Crystal	Space group	System	Method	Remark	Result	experiment
orthorhombic BaVN3	Cmcm, #63	at 16 GPa	BLYP	-	D(E) averaged from about 0.2 eV below to about 0.2 eV above E_F 0.175 states/eV per atom	-
Ca2MgTe3	P-3m1	-	GGA-PBEsol	-	CBM effective mass 0.37 mₑ	-
tetragonal Ag2CdGeS4	I-42m, #121	-1% uniaxial strain along [100]	B3LYP	-	calculated smallest direct gap 1.936 eV	unstrained Ag2CdGeS4 (orthorhombic, Pna2_1, Pna21): band gap 2.32 eV
trigonal TiPt2S2Se4	P3m1, #156	-	r2SCAN+rVV10	without LO-TO splitting	ω_max(Γ) 331 cm^-1	-
tetragonal KPbSb	P4/nmm, #129	-	r²SCAN	doubtful: it includes the strain energy of another functional's geometry	heat of formation -0.4 eV/atom	-
tetragonal ordered Cd0.2Hg0.8S	I-4, #82	-	PET-OMAD-S (machine-learned potential)	-	bulk modulus B_0 59 GPa	-
rhombohedral CsLaSeTe	R3m, #160	-	GGA-PBEsol	-	cell volume per atom 38 A^3/atom	-
Ag	R-3m	-	GGA-PBEsol	-	basal-plane resistivity due to electron-phonon scattering at room temperature 1.990 μΩ cm; phonon contribution to the c-axis resistivity at room temperature 1.880 μΩ cm; electron-phonon interaction constant lambda 0.142; electron mean free path λ (300 K) 45.50 nm	Ag (Fm-3m): resistivity 1.59 μΩ cm (DC), resistivity 1.62 μΩ cm (bulk), electron–phonon coupling constant 0.13 (recommended thermodynamic lambda)
2H-tin(IV) sulfide	P-3m1, #164	-3% uniaxial strain along [1-100]	rev-vdW-DF2	-	wavenumber of the lowest-lying optical phonon at the Brillouin zone centre (negative if imaginary) 192.0 cm^-1; directionally averaged lattice thermal conductivity κ_L at room temperature 10.55 W/m·K; lattice thermal conductivity κ_⊥ (normal to c) at room temperature 14.54 W/m·K; average κ_L at room temperature (isotopically pure) 10.78 W/m·K	SnS2 (P-3m1): thermal conductivity 3.45 W/(m K) (nanostructure, 16 nm, in the basal plane, 295 K, microfabricated thermoelectric measurement platform)
ScNaTe2	R3m	-	B1WC	-	calculated electronic band gap 1.7 eV	ScNaTe2 (R-3m): band gap 1.2 eV (powder, optical absorption)
tetragonal Ga3BP4	P-4m2, #115	+2.25% biaxial strain in the (001) plane	LDA	-	cell volume per atom 18 A^3/atom	-
tetragonal Ti2CoIr2CuGa2	P-4m2, #115	-	HISS	-	D(E) averaged from about 0.2 eV below to about 0.2 eV above E_F 0.399 states/eV per atom; spin polarization P close to the Fermi level 28.96 %; maximum local spin moment 1.756 Bohr magnetons	-
orthorhombic Sn3PbSi2	Imm2, #44	-	LDA	-	calculated electronic band gap 0.0 eV	-
alpha-lithia	-	-4.5% biaxial strain in the (110) plane	GGA-PBEsol	-	calculated electronic band gap 4.8 eV	unstrained Li2O (Fm-3m): band gap 8.0 eV (single crystal)
RbAuS2	P4/mbm	-	GGA-PBEsol	without LO-TO splitting	ω_max(Γ) 330 cm^-1	-
orthorhombic ordered AgCuAl3.5In0.5	Fmm2, #42	-	GGA-PBEsol	-	cell volume per atom 18 A^3/atom	-